DFT results

formula  symmetry  case  functional  remark  volume [A^3/atom]  measured
Sc2SbBi  P63/mmc  at 1 GPa  vdW-DF3-opt1  -  25  -
W3Ag  Cmmm  -  PBEsol  -  16  -
cubic Na₃AgCl₃Br  Pm-3m  -  PBEsol  -  22  -
CuRh2Al4  Cmmm  -  PET-OMat-S (machine-learned potential)  -  15  -
Ga4NAs3  Pmm2  -  GFN1-xTB (tight binding)  -  21  -
orthorhombic InAlGa₂P₄  Amm2  -  r2SCAN+D4  -  21  -
PbZrP2O8  P-3m1  -  PBEsol  -  14  -
HgCd3STe3  P3m1  -  PBEsol+U  -  32  -
orthorhombic GaAl₄N₅  Immm  +1.5% uniaxial strain parallel to [010]  PBEsol  -  9  -
hexagonal Zr₆CuP₂  P-62m  -  r2SCAN  -  19  -
orthorhombic CoB  Cmcm  -  r2SCAN  -  8  CoB (Pnma): volume = 7.86 Å³/atom (diffraction)
GaAl3PAs3  Amm2  +1.5% biaxial strain in the (001) plane  PET-OMat-S (machine-learned potential)  -  23  -
hexagonal SrPdSi  P6₃/mmc  -  optPBE-vdW  -  24  -
tetragonal Ag₂Au  I4/mmm  (001) biaxial strain, ε = +3%  HSE06  -  18  -
Ba3Lu2Se6  I4/mmm  -  vdW-DF2  -  35  -
tetragonal ZrV₂B₂  I4/mmm  -  TM  -  12  -
tetragonal B₂AsN  P-4m2  -  rev-vdW-DF2  -  10  -
orthorhombic BeCd₂S₃  Cmc2₁  -  PET-MAD-S 1.6 (machine-learned potential)  -  21  -
MoW5Co2  P-4m2  -  HSE12s  doubtful  15  -
trigonal BaInSnH  P3m1  -  SCAN  -  27  -
WMoIrAl  F-43m  -  MACE-MPA-0 (machine-learned potential)  -  15  -
monoclinic NbV₅  C2/m  -  r2SCAN  -  14  -
rhombohedral FrScSe₂  R-3m  -  PET-MAD-S 1.6+D3(BJ) (machine-learned potential)  -  30  -
tetragonal Ta₃Ti₃N₄  P4mm  -  r2SCAN+SOC  -  12  -